| crystal | symmetry | system | method | remark | result | expt. |
|---|---|---|---|---|---|---|
| SrAl2ZrO6 | I-42m | - | PBEsol | - | energy of formation -3.15 eV per atom | - |
| monoclinic ZnMg5S6 | C2/m | -2% [100] uniaxial strain | PBEsol | - | energy relative to the unstrained cell 3.004 meV/atom; uniaxial stress, positive in tension -2.757 GPa | - |
| orthorhombic GaIn2Sb3 | Imm2 | +1.2% [100] uniaxial strain | AM05 | - | energy relative to the unstrained cell 0.736 meV/atom; uniaxial stress, positive in tension 0.655 GPa | - |
| 2H-carborundum | - | - | GW (G0W0@PBE) | - | computed band gap 3.13 eV | band gap = 3.2 eV (2H) |
| tetragonal SnZrBa2O6 | P4/mmm | (001) biaxial strain, ε = +0.5% | PW91 | - | computed band gap 2.12 eV | unstrained BaZr0.5Sn0.5O3 (alloy, Pm-3m): band gap = 4.2 eV (UV-vis diffuse reflectance at room temperature) |
| cubic zirconium monocarbide | Fm-3m | using the TaC cell parameters | PBEsol | - | density of states within about 0.2 eV of the Fermi level 0.134 states/eV per atom; shear modulus (Hill average) 231.6 GPa; Young's modulus (Hill average) 585.3 GPa; elastic constant C11 877.7 GPa; elastic constant C12 180.3 GPa; elastic constant C44 175.1 GPa | unstrained ZrC (B1, Fm-3m): Young's modulus = 400 GPa; unstrained ZrC (cubic, Fm-3m): shear modulus = 170 GPa (polycrystal, 293 K) |
| monoclinic Ti3HfO8 | C2/m | - | GFN1-xTB (tight binding) | - | volume 9.7 Å³ per atom | - |
| 4H-ZnS | P63mc | - | PBEsol | doubtful: it includes the strain energy of another functional's geometry | energy of formation -0.81 eV per atom | ZnS (phase not stated): formation enthalpy = -205.6 kJ/mol (298 K) |
| Li2CdZnF6 | R3 | -1.5% biaxial strain in the (11-20) plane, other dimensions held | vdW-DF2 | doubtful | hole mass (harmonic mean over directions) 4.133 m_e | - |
| trigonal TaMo2TiS8 | P3m1 | - | PBEsol | - | density of states within about 0.4 eV of the Fermi level 0.281 states/eV per atom | - |
| rhombohedral InNaH4 | R-3m | - | PBEsol+D3(BJ) | - | density of states within about 0.2 eV of the Fermi level 0.111 states/eV per atom | - |
| cubic Laves phase LaAl2 | Fd-3m | - | PBEsol | - | volume 21.8 Å³ per atom | - |
| tetragonal WRuO5 | I4mm | - | LDA | - | computed band gap 0.00 eV | - |
| ZrWN2 | P-3m1 | - | PBE | - | density of states within about 0.2 eV of the Fermi level 0.303 states/eV per atom | - |
| cubic NiHfGe | F-43m | using the HfNiSn cell parameters | PBE | - | largest spin moment on one atom 0.000 μB | - |
| cubic CoHfSi | F-43m | (110) biaxial strain, ε = -2.25% | revTPSS | - | net moment 0.28 μB per atom | - |
| tetragonal CuNi4Co3 | P4mm | +1% [100] uniaxial strain | PBE | - | density of states within about 0.2 eV of the Fermi level 1.231 states/eV per atom; spin polarisation near the Fermi level -72.72 %; largest spin moment on one atom 1.737 μB; energy relative to the unstrained cell 0.795 meV/atom; uniaxial stress, positive in tension 2.317 GPa | - |
| InGaN2 | P-4m2 | - | PBE | - | density 6.388 g/cm³; mean distance to the nearest neighbour 2.040 Å | - |
| orthorhombic Co5Re3 | Pmm2 | - | LDA | - | volume 11.7 Å³ per atom | - |
| orthorhombic sodium ferrate(VI) | Cmcm | (001) biaxial strain, ε = -0.8% | PBE | - | longest distance from Fe to its first shell of neighbours 1.665 Å; strain normal to the (001) plane 0.562 % | - |
| epsilon-SnAg3 | - | (001) biaxial strain, ε = +1.6% | PBEsol+SOC | - | computed band gap 0.00 eV | unstrained SnAg3 (Pmmn): band gap = 0 eV (a metal, no gap) |
| wurtzite indium(III) nitride | - | (0001) biaxial strain, ε = +3% | r2SCAN | - | volume 16.2 Å³ per atom | unstrained InN (P63mc): volume = 15.39 Å³/atom (diffraction) |
| CaMnTe2 | C2/m | -2.25% uniaxial strain along [010] | revPBE | - | net moment 0.00 μB per atom | - |
| rhombohedral lanthanum aluminum oxide | - | ε = +2.4% along [1-100], all other strain components zero | MACE-MPA-0 (machine-learned potential) | - | energy relative to the unstrained cell 6.701 meV/atom; uniaxial stress, positive in tension 7.871 GPa | - |